Computed values

We ran GGA-PBE on FeCr5Se3Te3 (P3m1) (-1.5% isotropic strain within the (0001) plane) and found that its magnetic moment per atom is 1.46 μ_B/atom. When A15 V3Ga (Pm-3n) is calculated with GGA-PBEsol (remark: doubtful), the magnetic moment per atom is 0.15 μ_B/atom. When NiCoTaSi2 (I-4m2) (with the lattice vectors of HfCoNiSi2) is calculated with GGA-PBEsol, the magnetic moment per atom is 0.16 μ_B/atom. We ran revPBE on ZnCr2O4 (Fd-3m) (spins ferromagnetic) and found that its magnetic moment per atom is 0.86 μ_B/atom. When CaPb2V2O7 (Cmc21) is calculated with PBE+U, the magnetic moment per atom is 0.00 μ_B/atom. When ZrAl3-type Pd3Mn is calculated with GGA-PBEsol, the magnetic moment per atom is 1.17 μ_B/atom. Measurements on Mn2Sb (P4/nmm) find a net moment of 0.58 μB/atom (roughly, on a bulk sample). When Mn2Sb (P4/nmm) (+2.25% [001]/[110] shear strain) is calculated with GGA-PBEsol (remark: not the ground state), the magnetic moment per atom is 1.66 μ_B/atom. We ran GGA-PBE on GaMnSe2Cl (P2/m) (remark: not the ground state) and found that its magnetic moment per atom is 0.97 μ_B/atom.